Computed values

[vdW-DF2] TiNiCu (I4mm, #107), +1% [110] uniaxial strain: electronic density of states near the Fermi level (within about 0.2 eV) = 0.535 states/eV per atom, mean Fermi velocity ⟨v_F⟩ = 3.307 10⁵ m/s, strain-induced change in total energy = 0.899 meV/atom, uniaxial tensile stress (negative in compression) = 2.179 GPa
[GGA-PBE] Mo7Rh3 (P3m1, #156): electronic density of states near the Fermi level (within about 0.2 eV) = 1.067 states/eV per atom
[MACE-MPA-0 (machine-learned potential)] L12 ScPd3 (Pm-3m, #221): atomic volume = 16.4 A^3/atom; vs experiment: volume = 15.63 Å³/atom (diffraction)
[LDA] TaTi2VSi4 (Pmm2), at 12 GPa: electronic density of states near the Fermi level (within about 0.2 eV) = 0.569 states/eV per atom